DFT results

PBE0@PBE gives MoOS (#216) (+1.8% shear, axes [001] and [110]) a net magnetic moment μ of 0.67 μ_B/atom. DFT (PBEsol) predicts that Pb3Se2Te (#164) ((0001) biaxial strain, ε = -1.5%) has a volume of 29.5 Å³ per atom. SCAN predicts that the niobium phosphide NbP (#187) has a density of states within about 0.2 eV of the Fermi energy of 0.222 states/eV per atom. DFT (PBE) gives a sheet of LaTe3 (-0.5% biaxial strain in its plane) an average distance from each atom to its closest neighbor of 3.187 Å, a vertical height h between the lowest and highest atoms of 9.616 Å, a minimum first-shell coordination distance d_min of La of 3.258 Å and a d_max from La to its first coordination shell of 3.436 Å. DFT-LDA gives SnGeSi2O8 (#5) (remark: doubtful: it relaxed to a cell whose proportions differ from the given one's by over 8%) a directionally averaged hole effective mass (harmonic mean) of 2.619 m₀, a G_H of 18.40 GPa and an E_VRH of 44.75 GPa. r2SCAN meta-GGA predicts that Sr2TaO2S2 (Imm2) has a density of states within about 0.2 eV of the Fermi energy of 0.389 states/eV per atom. PET-MAD-S 1.6 (machine-learned potential) predicts that MoSiC2 (#156) ((11-20) biaxial strain, ε = +4.5%) has a volume of 12.3 Å³ per atom. HSE06@PBE predicts that the tungsten molybdenum oxide W3MoO12 (#8) (at 7.5 GPa) (remark: doubtful: the cells may differ in a second way, such as a distortion that only some of them made, so their differences needn't come from the stated change) has a computed bandgap energy of 2.86 eV. DFT-LDA gives PbSbAsO6 (#149) ((0001) biaxial strain, ε = +2.4%) a strain energy per atom of 14.18 meV/atom and an average of the two in-plane principal stresses (tension taken as positive) of 7.149 GPa. revPBE gives perovskite TiFeO3 ((100) biaxial strain, ε = +2%) (remark: not the ground state) a net magnetic moment μ of 0.80 μ_B/atom. SevenNet-l3i5 (machine-learned potential) predicts that the yttrium tantalum niobium oxide Y2TaNbO8 (#5) has a volume of 12.7 Å³ per atom. DFT (PBEsol) predicts that the palladium ruthenium platinum silicide Pd3Ru2PtSi3 (#38) has a volume of 13.9 Å³ per atom. PET-OMAD-S (machine-learned potential) gives β-Sn (I41/amd) (remark: without LO-TO splitting) a highest-frequency Γ mode without LO–TO splitting of 130 cm-1. Measurements on it find a highest zone-centre phonon of 132.5 cm⁻¹ (β-Sn, Γ5 mode, neutron scattering). HSE06@PBE gives the hafnium tungsten oxide HfWO5 (#107) a computed bandgap energy of 3.28 eV. revPBE gives BaZnSe2 (R-3m) (at 6 GPa) a computed bandgap energy of 1.25 eV. DFT (PBEsol) gives the magnesium copper oxide MgCuO2 (#187) ((0001) biaxial strain, ε = -1%) (remark: doubtful) an average of the two in-plane principal stresses (tension taken as positive) of -2.376 GPa. rev-vdW-DF2 gives NiP2TiSe6 (#5) a ΔH_f of -0.34 eV/atom. HSE06@PBE gives BaCdAs2O7 (#2) ((001) biaxial strain, ε = +3%) a computed bandgap energy of 4.26 eV. Stillinger-Weber (force field) predicts that Zn2SSe (#115) (at 3 GPa) has a volume of 20.8 Å³ per atom. DFT (PBE) gives the copper indium gallium oxide Cu4InGa3O8 (#164) ((0001) biaxial strain, ε = +1.5%) a strain energy per atom of 3.348 meV/atom and an average of the two in-plane principal stresses (tension taken as positive) of 3.156 GPa. DFT (PBEsol) predicts that the gallium aluminum nitride Ga2AlN3 (#164) (at 8 GPa) has a computed bandgap energy of 1.82 eV. Experimentally, Ga2AlN3 (alloy, P63mc) has a band gap of 4.09 eV (film, photoluminescence peak). DFT (PBEsol) predicts that rutile TiO2 (#136) (remark: doubtful: it includes the strain energy of another functional's geometry) has a ΔH_f of -3.13 eV/atom. In experiments on it, the formation enthalpy is -944 kJ/mol, or -3.261 eV/atom (rutile, 298 K). r2SCAN+D4 gives LiInB2Si2 (P-3m1) (at 3 GPa) a density of states within about 0.2 eV of the Fermi energy of 0.211 states/eV per atom. PBE+D3(BJ) predicts that Cd2Ti2P3Cl3 (C2/m) has a lattice parameter a of 17.28 Å, a lattice parameter b of 3.602 Å, a lattice constant c of 6.582 Å, a density of 4.239 g/cm^3, an average distance from each atom to its closest neighbor of 2.486 Å and a ∠(a, c) of the conventional cell of 96.16 deg.